Relaxed structures from a DFT study of Co on B's site in BN (F-43m)

They can include metastable forms and reference structures, such as a clean host or a free molecule. Learned potentials proposed many of the starting structures, and made any amorphous part.

A periodic cell (B63CoN64, net moment 2 μB), relaxed in HSE06 with forces of up to 0.10 eV/Å left:
128
Lattice="-7.2194 0 7.2194 0 7.2194 7.2194 -7.2194 7.2194 0" pbc="T T T"
B -3.611 1.805 1.805
B -5.413 3.608 1.805
B -1.806 3.61 1.805
B -7.223 5.387 1.843
B -3.609 5.413 1.805
B -9.051 7.214 1.842
B -5.388 7.223 1.842
B -7.216 9.051 1.843
N -2.708 2.708 2.708
N -4.512 4.511 2.708
N -6.314 6.314 2.719
N -8.124 8.124 2.719
B -7.22 3.609 3.61
B -3.61 3.609 3.613
B -9.026 5.412 3.618
B -5.411 5.411 3.618
B -10.829 7.217 3.61
B -7.219 7.219 3.619
B -3.61 7.22 3.61
B -9.027 9.026 3.618
B -5.413 9.026 3.618
B -7.219 10.828 3.61
N -4.514 2.705 4.513
N -6.315 4.509 4.515
N -2.706 4.513 4.513
N -8.122 6.316 4.516
N -4.51 6.314 4.515
N -9.929 8.123 4.515
N -6.316 8.122 4.516
N -8.123 9.928 4.515
B -5.415 3.607 5.417
B -7.218 5.412 5.418
B -3.608 5.414 5.417
B -9.026 7.22 5.418
B -5.413 7.218 5.418
B -10.831 9.023 5.417
B -7.22 9.025 5.418
B -9.024 10.83 5.417
N -6.322 2.703 6.318
N -8.123 4.511 6.316
N -4.511 4.511 6.318
N -9.927 6.316 6.316
N -6.316 6.316 6.318
N -2.704 6.322 6.318
N -11.734 8.116 6.318
N -8.122 8.122 6.317
N -4.512 8.122 6.316
N -9.927 9.927 6.318
N -6.316 9.926 6.316
N -8.116 11.734 6.318
B -7.221 3.607 7.222
B -3.61 3.609 7.219
B -9.025 5.413 7.221
B -5.414 5.413 7.221
B -10.83 7.217 7.222
B -7.219 7.219 7.221
B -3.609 7.221 7.222
B -12.618 9.038 7.228
B -9.024 9.024 7.221
B -5.414 9.025 7.221
B -7.217 10.83 7.222
B -9.039 12.619 7.228
N -8.122 2.707 8.12
N -9.927 4.511 8.121
N -6.317 4.511 8.121
N -11.731 6.316 8.12
N -8.122 6.316 8.12
N -4.512 6.316 8.121
N -9.927 8.121 8.121
N -6.317 8.121 8.12
N -2.708 8.122 8.12
N -11.721 9.936 8.124
N -8.122 9.927 8.121
N -4.512 9.927 8.121
N -9.937 11.721 8.124
N -6.317 11.731 8.12
N -13.444 8.212 8.259
N -8.214 13.444 8.259
B -5.415 3.614 9.028
B -7.221 5.413 9.025
B -3.615 5.414 9.028
B -9.024 7.218 9.025
B -5.414 7.22 9.025
B -10.824 9.024 9.028
B -7.218 9.024 9.024
B -9.024 10.824 9.028
N -8.123 4.511 9.925
N -9.927 6.315 9.925
N -6.316 6.315 9.922
N -11.714 8.121 9.944
N -8.123 8.123 9.922
N -4.511 8.123 9.925
N -13.537 9.943 9.944
N -9.928 9.927 9.922
N -6.316 9.927 9.925
N -11.73 11.73 9.922
N -8.121 11.714 9.944
N -9.944 13.536 9.944
B -9.023 5.415 10.828
B -5.41 5.409 10.82
B -7.219 7.219 10.825
B -9.029 9.028 10.82
B -5.416 9.022 10.828
B -10.829 10.828 10.828
N -8.119 6.319 11.724
N -9.95 8.124 11.706
N -6.319 8.119 11.724
N -11.732 9.925 11.727
N -8.125 9.949 11.705
N -13.533 11.708 11.705
N -9.926 11.732 11.728
N -11.708 13.533 11.706
B -9.051 7.244 12.601
B -10.836 9.029 12.63
B -7.243 9.051 12.6
B -12.629 10.822 12.63
B -9.029 10.835 12.63
B -14.415 12.606 12.6
B -10.822 12.628 12.63
B -12.607 14.413 12.601
N -8.255 8.255 13.402
N -13.403 13.402 13.402
N -9.949 9.949 13.533
N -11.708 11.708 13.533
Co -7.219 7.219 14.424
B -9.053 9.052 14.414
B -10.829 10.828 14.434
B -12.604 12.605 14.414

A periodic cell (B63CoN64, charge -4), relaxed in DD-RSH-CAM with forces of up to 0.11 eV/Å left:
128
Lattice="-7.2194 0 7.2194 0 7.2194 7.2194 -7.2194 7.2194 0" pbc="T T T"
B -3.614 5.416 1.801
N -2.704 2.704 2.703
N -4.513 4.511 2.704
N -6.319 6.319 2.714
N -8.117 8.117 2.71
B -3.61 3.611 3.61
B -5.419 5.417 3.607
B -7.22 7.221 3.604
B -9.015 9.013 3.607
N -4.513 2.704 4.513
N -6.316 4.512 4.512
N -2.705 4.512 4.513
N -8.122 6.314 4.512
N -4.513 6.316 4.512
N -9.925 8.12 4.513
N -6.315 8.122 4.513
N -8.121 9.924 4.513
B -9.027 3.616 5.412
B -5.417 3.609 5.425
B -7.223 5.408 5.415
B -3.609 5.416 5.425
B -9.023 7.219 5.415
B -5.409 7.224 5.415
B -10.835 9.014 5.425
B -7.22 9.021 5.415
B -3.615 9.025 5.411
B -9.014 10.835 5.425
N -6.32 2.712 6.318
N -8.122 4.513 6.315
N -4.512 4.512 6.317
N -9.925 6.314 6.315
N -6.316 6.316 6.316
N -2.713 6.319 6.319
N -11.727 8.117 6.321
N -8.121 8.12 6.316
N -4.514 8.122 6.315
N -9.924 9.924 6.316
N -6.314 9.924 6.314
N -8.117 11.726 6.322
B -7.221 3.605 7.22
B -9.022 5.408 7.218
B -5.41 5.408 7.223
B -10.836 7.22 7.221
B -7.22 7.221 7.221
B -3.604 7.223 7.22
B -9.023 9.022 7.222
B -5.41 9.021 7.219
B -10.829 10.829 7.228
B -7.219 10.837 7.221
B -12.624 9.031 7.26
B -9.03 12.624 7.26
N -8.118 2.711 8.115
N -9.924 4.513 8.12
N -6.315 4.512 8.122
N -11.724 6.319 8.117
N -8.12 6.316 8.12
N -4.512 6.314 8.122
N -9.924 8.122 8.122
N -6.316 8.12 8.121
N -2.711 8.118 8.116
N -8.123 9.924 8.123
N -4.512 9.924 8.12
N -11.703 9.952 8.123
N -9.953 11.703 8.123
N -6.32 11.724 8.117
N -13.382 8.267 8.277
N -8.268 13.383 8.277
B -9.013 3.61 9.02
B -7.219 5.408 9.028
B -9.022 7.224 9.028
B -5.409 7.22 9.028
B -12.634 7.251 9.025
B -14.4 9.029 9.035
B -10.829 9.024 9.035
B -7.222 9.022 9.028
B -3.609 9.011 9.019
B -12.626 10.833 9.032
B -9.026 10.83 9.035
B -5.418 10.833 9.019
B -10.833 12.623 9.032
B -7.251 12.633 9.026
B -9.029 14.401 9.035
N -8.12 4.512 9.925
N -9.924 6.316 9.923
N -6.315 6.314 9.924
N -8.123 8.123 9.924
N -4.512 8.119 9.925
N -9.927 9.926 9.926
N -6.316 9.924 9.924
N -11.73 11.729 9.927
N -11.703 8.12 9.952
N -13.533 9.953 9.955
N -8.121 11.703 9.952
N -9.954 13.532 9.954
B -9.015 5.416 10.832
B -10.832 7.231 10.828
B -7.221 7.222 10.836
B -12.624 9.024 10.832
B -9.028 9.026 10.828
B -5.418 9.013 10.831
B -14.43 10.83 10.832
B -10.831 10.831 10.832
B -7.23 10.833 10.828
B -12.626 12.624 10.829
B -9.026 12.622 10.831
B -10.829 14.431 10.832
N -8.118 6.319 11.723
N -9.958 8.121 11.699
N -6.32 8.118 11.724
N -11.731 9.927 11.73
N -8.123 9.958 11.699
N -13.533 11.704 11.705
N -9.927 11.729 11.73
N -11.705 13.532 11.705
B -9.035 7.255 12.623
B -7.256 9.035 12.621
B -12.623 10.831 12.634
B -14.401 12.625 12.631
B -10.83 12.621 12.633
B -12.624 14.4 12.63
N -8.296 8.294 13.359
N -13.383 13.383 13.388
N -9.959 9.958 13.534
N -11.705 11.705 13.537
Co -7.256 7.26 14.406
B -9.036 9.034 14.402
B -10.833 10.834 14.429
B -12.635 12.634 14.408

A periodic cell (B63CoN64, charge -3, net moment 1 μB), relaxed in DD-RSH-CAM:
128
Lattice="-7.2194 0 7.2194 0 7.2194 7.2194 -7.2194 7.2194 0" pbc="T T T"
N -2.706 2.705 2.705
N -4.514 4.513 2.705
N -6.321 6.32 2.709
N -8.118 8.117 2.71
B -3.61 3.609 3.607
B -5.423 5.421 3.602
B -7.219 7.219 3.599
B -9.017 9.016 3.602
N -4.514 2.705 4.514
N -6.318 4.513 4.513
N -2.706 4.513 4.514
N -8.123 6.315 4.513
N -4.514 6.317 4.512
N -9.925 8.121 4.512
N -6.316 8.123 4.513
N -8.121 9.925 4.513
B -5.422 3.606 5.428
B -7.221 5.413 5.418
B -3.607 5.421 5.428
B -9.026 7.217 5.418
B -5.413 7.221 5.418
B -10.832 9.017 5.428
B -7.218 9.025 5.418
B -9.017 10.832 5.428
N -6.323 2.712 6.32
N -8.124 4.514 6.315
N -4.513 4.513 6.317
N -9.924 6.314 6.315
N -6.317 6.317 6.317
N -2.713 6.322 6.32
N -11.726 8.116 6.32
N -8.122 8.121 6.317
N -4.515 8.123 6.315
N -9.926 9.925 6.317
N -6.315 9.923 6.315
N -8.116 11.725 6.32
B -7.221 3.603 7.219
B -9.026 5.412 7.216
B -5.413 5.412 7.219
B -10.835 7.217 7.218
B -7.219 7.219 7.217
B -3.603 7.221 7.219
B -9.026 9.025 7.219
B -5.413 9.025 7.216
B -10.829 10.829 7.226
B -7.218 10.835 7.218
B -12.625 9.032 7.258
B -9.033 12.624 7.258
N -8.118 2.716 8.118
N -9.925 4.513 8.122
N -6.315 4.514 8.123
N -11.724 6.319 8.119
N -8.121 6.317 8.121
N -4.514 6.315 8.123
N -9.925 8.123 8.123
N -6.318 8.12 8.122
N -2.715 8.118 8.119
N -8.123 9.924 8.123
N -4.514 9.925 8.122
N -11.705 9.953 8.124
N -9.953 11.704 8.124
N -6.32 11.723 8.119
N -13.39 8.269 8.267
N -8.269 13.389 8.267
B -9.017 3.608 9.024
B -10.831 5.421 9.024
B -7.218 5.412 9.033
B -9.026 7.22 9.032
B -5.413 7.218 9.032
B -12.632 7.256 9.028
B -14.403 9.025 9.027
B -10.829 9.029 9.036
B -7.221 9.025 9.033
B -3.608 9.017 9.024
B -12.63 10.829 9.037
B -9.029 10.828 9.037
B -5.422 10.83 9.024
B -10.829 12.628 9.037
B -7.256 12.631 9.029
B -9.025 14.403 9.027
N -8.121 4.513 9.926
N -9.925 6.318 9.926
N -6.316 6.315 9.925
N -8.123 8.122 9.925
N -4.513 8.12 9.926
N -9.927 9.927 9.927
N -6.318 9.925 9.926
N -11.731 11.73 9.926
N -11.707 8.123 9.952
N -13.535 9.95 9.952
N -8.123 11.707 9.951
N -9.951 13.534 9.952
B -9.018 5.42 10.831
B -10.832 7.23 10.826
B -7.219 7.219 10.836
B -12.629 9.03 10.828
B -9.03 9.03 10.824
B -5.421 9.017 10.831
B -14.427 10.826 10.825
B -10.829 10.829 10.827
B -7.231 10.831 10.826
B -12.628 12.627 10.823
B -9.03 12.628 10.828
B -10.826 14.427 10.826
N -8.118 6.32 11.73
N -9.955 8.125 11.702
N -6.321 8.117 11.73
N -11.731 9.927 11.73
N -8.125 9.956 11.702
N -13.533 11.701 11.701
N -9.927 11.73 11.73
N -11.702 13.532 11.701
B -9.043 7.26 12.628
B -10.831 9.033 12.637
B -7.261 9.042 12.628
B -12.625 10.826 12.637
B -9.033 10.831 12.637
B -14.398 12.613 12.627
B -10.826 12.624 12.637
B -12.615 14.398 12.627
N -8.292 8.292 13.382
N -13.362 13.362 13.378
N -9.957 9.957 13.537
N -11.7 11.699 13.537
Co -7.214 7.213 14.377
B -9.029 9.028 14.409
B -10.828 10.828 14.424
B -12.627 12.626 14.408

A periodic cell (B63CoN64, net moment 4 μB), relaxed in DD-RSH-CAM:
128
Lattice="-7.2194 0 7.2194 0 7.2194 7.2194 -7.2194 7.2194 0" pbc="T T T"
Co -7.219 7.219 0.007
B -3.612 1.805 1.806
B -5.413 3.607 1.806
B -1.806 3.611 1.806
B -3.607 5.413 1.806
N -2.707 2.707 2.706
N -4.512 4.512 2.706
N -6.318 6.318 2.707
N -8.12 8.119 2.707
B -5.413 1.805 3.609
B -3.61 3.609 3.61
B -9.028 5.411 3.618
B -5.413 5.413 3.612
B -1.806 5.414 3.609
B -7.219 7.219 3.612
B -9.025 9.024 3.612
B -5.41 9.027 3.618
N -4.512 2.707 4.511
N -6.317 4.511 4.511
N -2.707 4.511 4.511
N -8.122 6.315 4.512
N -4.513 6.316 4.511
N -9.926 8.122 4.511
N -6.317 8.122 4.511
N -8.122 9.926 4.511
B -9.028 3.616 5.412
B -5.413 3.611 5.415
B -10.82 5.41 5.412
B -7.218 5.414 5.415
B -3.613 5.413 5.415
B -9.023 7.219 5.415
B -5.416 7.218 5.415
B -10.826 9.024 5.415
B -7.22 9.024 5.415
B -3.618 9.028 5.412
B -9.025 10.827 5.415
B -5.41 10.822 5.412
N -6.318 2.708 6.317
N -8.121 4.512 6.315
N -4.513 4.512 6.315
N -9.923 6.315 6.315
N -6.317 6.316 6.316
N -2.714 6.317 6.317
N -11.725 8.12 6.316
N -8.121 8.121 6.316
N -4.515 8.122 6.315
N -9.926 9.926 6.315
N -6.317 9.925 6.315
N -8.12 11.73 6.317
B -7.219 3.61 7.22
B -9.023 5.414 7.221
B -5.416 5.413 7.22
B -10.823 7.219 7.22
B -7.219 7.219 7.22
B -3.616 7.218 7.22
B -9.023 9.024 7.22
B -5.416 9.024 7.221
B -12.596 9.058 7.238
B -10.829 10.828 7.223
B -7.22 10.828 7.22
B -9.062 12.599 7.238
N -8.12 2.708 8.118
N -9.926 4.512 8.121
N -6.317 4.512 8.121
N -11.724 6.317 8.119
N -8.121 6.316 8.121
N -4.515 6.315 8.122
N -9.923 8.122 8.122
N -6.318 8.121 8.121
N -2.714 8.12 8.12
N -11.708 9.948 8.122
N -8.122 9.925 8.121
N -4.513 9.926 8.121
N -9.95 11.709 8.122
N -6.319 11.73 8.118
N -13.394 8.247 8.247
N -8.264 13.41 8.247
B -7.22 5.414 9.025
B -3.619 5.41 9.03
B -9.023 7.218 9.025
B -5.416 7.219 9.025
B -10.82 9.028 9.029
B -7.218 9.024 9.025
B -12.63 10.836 9.029
B -9.028 10.821 9.029
B -12.595 7.238 9.059
B -14.419 9.054 9.055
B -7.239 12.603 9.055
B -9.062 14.419 9.059
N -8.122 4.511 9.926
N -9.926 6.316 9.925
N -6.317 6.316 9.925
N -11.707 8.122 9.948
N -8.121 8.122 9.925
N -4.513 8.122 9.925
N -13.534 9.946 9.946
N -9.926 9.926 9.926
N -6.317 9.926 9.926
N -11.732 11.731 9.926
N -8.124 11.71 9.946
N -9.951 13.535 9.948
B -10.829 7.222 10.83
B -7.219 7.219 10.829
B -9.028 9.027 10.823
B -14.435 10.829 10.83
B -10.829 10.829 10.83
B -7.223 10.828 10.83
B -12.63 12.63 10.823
B -10.829 14.435 10.83
N -8.12 6.318 11.729
N -9.949 8.123 11.708
N -6.318 8.12 11.729
N -11.732 9.927 11.73
N -8.124 9.945 11.711
N -13.534 11.711 11.711
N -9.926 11.73 11.73
N -11.709 13.534 11.709
B -9.061 7.238 12.601
B -7.24 9.053 12.605
B -14.418 12.604 12.605
B -12.597 14.419 12.601
N -8.261 8.245 13.411
N -13.397 13.412 13.411
N -9.95 9.948 13.534
N -11.708 11.709 13.534
B -9.061 9.057 14.419
B -10.829 10.828 14.435
B -12.597 12.6 14.419

A periodic cell (B63CoN64, charge +2), relaxed in HSE06 with forces of up to 0.17 eV/Å left:
128
Lattice="-7.2194 0 7.2194 0 7.2194 7.2194 -7.2194 7.2194 0" pbc="T T T"
B -1.849 1.846 0.017
B -3.612 3.609 0.01
B -5.376 5.373 0.017
Co -7.222 7.219 0.018
B -1.852 0.022 1.847
B -3.621 1.812 1.811
B -0.023 1.85 1.847
B -5.41 3.601 1.811
B -1.814 3.618 1.811
B -7.202 5.37 1.847
B -3.604 5.407 1.811
B -5.372 7.197 1.847
N -2.711 2.708 2.706
N -4.514 4.511 2.707
N -6.318 6.315 2.708
N -8.125 8.123 2.708
B -3.613 0.013 3.611
B -5.41 1.812 3.601
B -1.815 1.812 3.618
B -7.21 3.608 3.611
B -3.612 3.609 3.609
B -0.014 3.611 3.611
B -9.027 5.413 3.621
B -5.41 5.407 3.618
B -1.814 5.407 3.601
B -7.222 7.219 3.621
B -3.611 7.206 3.611
B -5.416 9.025 3.62
N -4.514 2.709 4.509
N -6.317 4.512 4.51
N -2.711 4.511 4.509
N -8.125 6.316 4.51
N -4.515 6.314 4.511
N -9.929 8.125 4.511
N -6.319 8.122 4.51
N -8.127 9.926 4.511
B -5.379 0.023 5.374
B -7.201 1.842 5.374
B -3.603 1.812 5.407
B -9.027 3.616 5.417
B -5.41 3.618 5.407
B -1.815 3.601 5.407
B -10.825 5.414 5.417
B -7.22 5.417 5.417
B -3.621 5.407 5.407
B -0.024 5.376 5.374
B -9.024 7.221 5.417
B -5.419 7.217 5.417
B -1.845 7.196 5.374
B -7.224 9.022 5.417
B -3.619 9.025 5.417
B -5.417 10.822 5.417
N -6.317 2.71 6.312
N -8.124 4.511 6.315
N -4.515 4.512 6.312
N -9.93 6.317 6.315
N -6.319 6.316 6.316
N -2.713 6.314 6.312
N -11.73 8.125 6.312
N -8.125 8.122 6.315
N -4.514 8.122 6.315
N -9.929 9.926 6.312
N -6.319 9.927 6.315
N -8.127 11.728 6.312
B -5.375 1.847 7.192
B -7.222 3.62 7.219
B -3.612 3.609 7.204
B -9.024 5.417 7.222
B -5.419 5.417 7.218
B -1.85 5.372 7.192
B -10.82 7.219 7.219
B -7.222 7.219 7.22
B -3.624 7.219 7.219
B -9.025 9.022 7.219
B -5.42 9.022 7.222
B -7.222 10.818 7.219
N -8.126 2.709 8.122
N -9.928 4.513 8.123
N -6.319 4.511 8.12
N -11.731 6.315 8.122
N -8.124 6.317 8.121
N -4.514 6.316 8.12
N -9.93 8.122 8.12
N -6.319 8.122 8.121
N -2.713 8.124 8.122
N -11.722 9.938 8.124
N -8.124 9.927 8.12
N -4.515 9.926 8.123
N -9.941 11.72 8.124
N -6.318 11.729 8.122
N -13.443 8.215 8.21
N -8.22 13.442 8.21
B -5.418 3.62 9.027
B -7.223 5.417 9.022
B -3.623 5.415 9.027
B -9.024 7.218 9.022
B -5.42 7.221 9.022
B -10.82 9.024 9.027
B -7.22 9.022 9.022
B -9.026 10.818 9.027
N -8.127 4.512 9.924
N -9.929 6.314 9.924
N -6.32 6.317 9.926
N -11.722 8.123 9.937
N -8.124 8.121 9.926
N -4.515 8.124 9.924
N -13.538 9.938 9.937
N -9.928 9.925 9.927
N -6.317 9.926 9.925
N -11.736 11.733 9.927
N -8.125 11.719 9.937
N -9.941 13.535 9.937
B -5.418 5.415 10.822
B -7.222 7.219 10.819
B -9.026 9.023 10.822
B -10.832 10.829 10.832
N -8.127 6.313 11.726
N -9.938 8.122 11.721
N -6.316 8.125 11.726
N -11.734 9.926 11.733
N -8.124 9.935 11.722
N -13.539 11.722 11.721
N -9.929 11.732 11.733
N -11.725 13.536 11.721
N -8.205 8.2 13.451
N -9.938 9.936 13.538
N -11.724 11.722 13.538
N -13.459 13.458 13.451

A periodic cell (B63CoN64, net moment 4 μB), relaxed in HSE06:
128
Lattice="-7.2194 0 7.2194 0 7.2194 7.2194 -7.2194 7.2194 0" pbc="T T T"
Co -7.219 7.219 0.005
B -3.61 1.804 1.805
B -5.415 3.609 1.804
B -1.805 3.61 1.805
B -3.609 5.414 1.805
N -2.707 2.706 2.706
N -4.512 4.512 2.706
N -6.317 6.316 2.713
N -8.122 8.121 2.712
B -7.22 3.609 3.612
B -3.609 3.609 3.61
B -9.027 5.41 3.62
B -5.414 5.413 3.614
B -10.829 7.218 3.611
B -7.22 7.219 3.614
B -3.61 7.219 3.611
B -9.025 9.024 3.614
B -5.411 9.027 3.62
B -7.218 10.829 3.611
N -4.512 2.707 4.511
N -6.315 4.512 4.513
N -2.707 4.512 4.511
N -8.122 6.316 4.514
N -4.512 6.314 4.513
N -9.927 8.123 4.513
N -6.317 8.122 4.514
N -8.123 9.926 4.513
B -9.026 3.616 5.412
B -5.414 3.61 5.416
B -10.822 5.412 5.412
B -7.218 5.414 5.416
B -3.61 5.413 5.416
B -9.024 7.22 5.416
B -5.414 7.218 5.416
B -10.828 9.024 5.416
B -7.22 9.024 5.416
B -3.616 9.026 5.412
B -9.024 10.828 5.416
B -5.412 10.822 5.412
N -6.319 2.708 6.317
N -8.122 4.512 6.316
N -4.513 4.512 6.315
N -9.926 6.316 6.316
N -6.317 6.316 6.317
N -2.708 6.318 6.317
N -11.73 8.12 6.317
N -8.122 8.121 6.317
N -4.512 8.121 6.316
N -9.926 9.926 6.316
N -6.317 9.925 6.316
N -8.12 11.73 6.318
B -7.219 3.609 7.22
B -3.61 3.609 7.22
B -9.024 5.414 7.22
B -5.414 5.414 7.22
B -10.829 7.22 7.22
B -7.219 7.219 7.22
B -3.61 7.218 7.221
B -9.024 9.024 7.22
B -5.414 9.024 7.22
B -12.606 9.052 7.235
B -7.22 10.828 7.22
B -3.61 10.828 7.218
B -9.052 12.605 7.235
N -8.119 2.707 8.119
N -9.926 4.512 8.121
N -6.316 4.512 8.121
N -11.731 6.319 8.119
N -8.122 6.316 8.12
N -4.513 6.316 8.121
N -9.926 8.122 8.121
N -6.317 8.121 8.12
N -2.708 8.118 8.119
N -11.712 9.946 8.123
N -8.123 9.925 8.122
N -4.512 9.926 8.121
N -9.946 11.711 8.123
N -6.32 11.73 8.119
N -13.409 8.249 8.261
N -8.249 13.408 8.261
B -5.411 3.616 9.029
B -7.22 5.414 9.024
B -3.617 5.411 9.029
B -9.024 7.218 9.024
B -5.414 7.219 9.024
B -10.822 9.026 9.029
B -7.219 9.024 9.024
B -9.027 10.822 9.029
B -12.601 7.235 9.061
B -14.421 9.056 9.061
B -7.237 12.601 9.061
B -9.057 14.422 9.061
N -8.123 4.511 9.923
N -9.927 6.315 9.923
N -6.316 6.316 9.923
N -11.709 8.123 9.949
N -8.123 8.122 9.923
N -4.512 8.122 9.924
N -13.535 9.949 9.949
N -9.927 9.926 9.925
N -6.316 9.926 9.923
N -11.731 11.73 9.925
N -8.123 11.708 9.95
N -9.949 13.534 9.95
B -9.024 5.413 10.826
B -5.411 5.411 10.821
B -7.219 7.219 10.825
B -9.028 9.027 10.821
B -5.414 9.024 10.826
B -10.829 10.828 10.83
N -8.121 6.317 11.723
N -9.947 8.122 11.708
N -6.317 8.121 11.723
N -11.731 9.927 11.731
N -8.123 9.947 11.708
N -13.535 11.71 11.708
N -9.927 11.73 11.731
N -11.711 13.534 11.708
B -9.056 7.235 12.6
B -7.236 9.055 12.6
B -14.422 12.602 12.6
B -12.602 14.423 12.599
N -8.243 8.243 13.395
N -13.414 13.414 13.395
N -9.944 9.944 13.534
N -11.714 11.713 13.534
B -9.05 9.05 14.422
B -12.608 12.607 14.422

A periodic cell (B63CoN64, charge +2), relaxed in DD-RSH-CAM:
128
Lattice="-7.2194 0 7.2194 0 7.2194 7.2194 -7.2194 7.2194 0" pbc="T T T"
B -1.849 1.846 0.018
B -3.612 3.609 0.006
B -5.375 5.373 0.018
Co -7.222 7.219 0.022
B -1.853 0.024 1.848
B -3.622 1.813 1.812
B -0.025 1.85 1.848
B -5.409 3.6 1.812
B -1.815 3.619 1.812
B -7.199 5.369 1.848
B -3.602 5.406 1.812
B -5.372 7.195 1.848
N -2.711 2.708 2.706
N -4.513 4.51 2.706
N -6.318 6.315 2.709
N -8.126 8.124 2.709
B -3.614 0.01 3.611
B -5.41 1.812 3.6
B -1.816 1.813 3.619
B -7.213 3.608 3.612
B -3.612 3.609 3.609
B -0.011 3.611 3.612
B -9.026 5.414 3.622
B -5.409 5.406 3.619
B -1.815 5.407 3.6
B -7.222 7.219 3.622
B -3.611 7.208 3.612
B -5.417 9.024 3.622
N -4.513 2.708 4.508
N -6.318 4.512 4.51
N -2.711 4.511 4.508
N -8.124 6.317 4.511
N -4.515 6.315 4.51
N -9.929 8.123 4.51
N -6.32 8.121 4.511
N -8.126 9.927 4.51
B -5.379 0.025 5.374
B -7.199 1.843 5.374
B -3.602 1.813 5.406
B -9.027 3.618 5.417
B -5.41 3.619 5.406
B -1.815 3.6 5.406
B -10.823 5.414 5.417
B -7.22 5.417 5.418
B -3.622 5.406 5.406
B -0.025 5.376 5.374
B -9.024 7.221 5.418
B -5.42 7.217 5.418
B -1.846 7.195 5.374
B -7.224 9.022 5.418
B -3.621 9.024 5.417
B -5.417 10.82 5.417
N -6.317 2.712 6.312
N -8.124 4.512 6.316
N -4.515 4.512 6.313
N -9.929 6.317 6.315
N -6.319 6.316 6.315
N -2.715 6.314 6.312
N -11.729 8.125 6.312
N -8.124 8.122 6.315
N -4.515 8.121 6.316
N -9.929 9.926 6.313
N -6.32 9.926 6.316
N -8.127 11.727 6.312
B -5.374 1.847 7.19
B -7.222 3.622 7.22
B -3.612 3.61 7.205
B -9.024 5.417 7.222
B -5.42 5.417 7.218
B -1.85 5.372 7.19
B -10.818 7.219 7.22
B -7.222 7.219 7.22
B -3.625 7.219 7.22
B -9.024 9.021 7.218
B -5.42 9.021 7.222
B -7.222 10.816 7.22
N -8.126 2.711 8.122
N -9.929 4.512 8.121
N -6.319 4.512 8.12
N -11.729 6.315 8.122
N -8.124 6.317 8.12
N -4.515 6.317 8.12
N -9.929 8.122 8.12
N -6.319 8.122 8.12
N -2.714 8.124 8.122
N -11.724 9.937 8.125
N -8.125 9.926 8.12
N -4.515 9.927 8.121
N -9.939 11.721 8.125
N -6.318 11.727 8.122
N -13.448 8.211 8.206
N -8.215 13.447 8.206
B -5.418 3.622 9.026
B -7.224 5.417 9.022
B -3.624 5.415 9.026
B -9.024 7.217 9.022
B -5.42 7.221 9.022
B -10.82 9.023 9.026
B -7.22 9.021 9.022
B -9.026 10.817 9.026
N -8.125 4.512 9.925
N -9.929 6.315 9.925
N -6.32 6.317 9.925
N -11.723 8.123 9.936
N -8.124 8.121 9.925
N -4.515 8.123 9.925
N -13.538 9.937 9.936
N -9.928 9.926 9.926
N -6.318 9.926 9.925
N -11.735 11.732 9.926
N -8.125 11.72 9.936
N -9.94 13.534 9.936
B -5.418 5.415 10.82
B -7.222 7.219 10.816
B -9.026 9.023 10.821
B -10.831 10.829 10.831
N -8.127 6.314 11.724
N -9.936 8.123 11.723
N -6.317 8.124 11.724
N -11.734 9.926 11.732
N -8.125 9.933 11.723
N -13.538 11.725 11.723
N -9.929 11.731 11.732
N -11.727 13.535 11.723
N -8.199 8.195 13.457
N -9.937 9.934 13.536
N -11.727 11.724 13.537
N -13.463 13.462 13.457
